cubic gallium phosphide, -1% biaxial strain in the (111) plane by DFT (PBEsol) (remark: without LO-TO splitting) => highest optical phonon frequency at Γ 365 cm-1; vs measured: unstrained GaP (zinc blende, F-43m): highest zone-centre phonon = 367 cm⁻¹ (Raman spectroscopy)